DFT results

When Li2Th3Sb2O4 (I4/mmm) is calculated with DFT (PBEsol), the V/N is 18 Å³/atom. When SrTiF6 (Fm-3m) is calculated with PBE0, the V/N is 20 Å³/atom. We ran r2SCAN+rVV10 on Bi₂Cu₃Rb₃ (R3̄m) and found that its V/N is 31 Å³/atom. When Cu3Mn2O6 (C2/m) is calculated with DFT (r2SCAN), the V/N is 12 Å³/atom. When Ru₃MgY₂ (R3̄m) is calculated with DFT (r2SCAN), the V/N is 19 Å³/atom. We ran DFT (r2SCAN) on Sc4Fe2AlSi3 (P-1) and found that its V/N is 17 Å³/atom. When HfFe5 (R-3m) is calculated with DFT (r2SCAN), the V/N is 13 Å³/atom. When spinel Sc₂ZnS₄ is calculated with r2SCAN+rVV10, the V/N is 20 Å³/atom. When MgH₂F₁₀B₂ (P2₁/c) is calculated with r2SCAN+rVV10, the V/N is 11 Å³/atom. We ran DFT (r2SCAN) on V₃Mn₂O₈ (C2/m) and found that its V/N is 11 Å³/atom. When α-plumbous fluoride (Pnma) (treated as non-magnetic) is calculated with r2SCAN+rVV10, the V/N is 16 Å³/atom. When PbF2 (Pnma) is measured, the volume is 15.91 Å³/atom (diffraction). We ran DFT (r2SCAN) on CaZrTeO6 (Pc) and found that its V/N is 13 Å³/atom. When CrNaF₃ (Pnma) is calculated with DFT (r2SCAN), the V/N is 13 Å³/atom. We ran DFT (r2SCAN) on MoHfP (P6̄2m) (treated as non-magnetic) and found that its V/N is 16 Å³/atom. We ran HSEsol on BaLiSb (P6̄m2) and found that its V/N is 31 Å³/atom. Experimentally, BaLiSb (P63/mmc) has a volume of 31.22 Å³/atom (293 K, diffraction). We ran DFT (PBE) on Gd6SiSb2 (P-62m) and found that its V/N is 28 Å³/atom. We ran r2SCAN+rVV10 on MoBr₂F (Immm) and found that its V/N is 24 Å³/atom. We ran DFT (r2SCAN) on BiNi₂Mn₂As (I4̄2d) and found that its V/N is 17 Å³/atom. When vanadium antimonate (I4₁md) is calculated with DFT (r2SCAN), the V/N is 11 Å³/atom. When NiCaF₅ (Immm) is calculated with r2SCAN+U, the V/N is 14 Å³/atom. When SnGe4Te5 (R3m) is calculated with DFT (PBEsol), the V/N is 27 Å³/atom. We ran r2SCAN+rVV10 on cubic antiperovskite Ba₃SbN (Pm3̄m) and found that its V/N is 33 Å³/atom. We ran DFT (r2SCAN) on CrMo₂B₂ (P4/mbm) and found that its V/N is 11 Å³/atom. We ran r2SCAN+rVV10 on CoSr₂N₂ (I4/mmm) and found that its V/N is 18 Å³/atom.